According to PBEsol, KBiS2 (space group R-3m) has a length of lattice vector a of 4.090 angstrom, a c lattice constant of 22.01 angstrom, a calculated density of 4.878 g/cm^3 and an average nearest-neighbor distance of 2.915 angstrom. When it is measured, a = 4.129, c = 22.09 Å (293 K, diffraction). At the PBE+D3(BJ) level, an ultrathin sheet of Sb$_{2}$Te$_{3}$ (-3% biaxial strain in its plane) shows an electron affinity of 3.65 eV.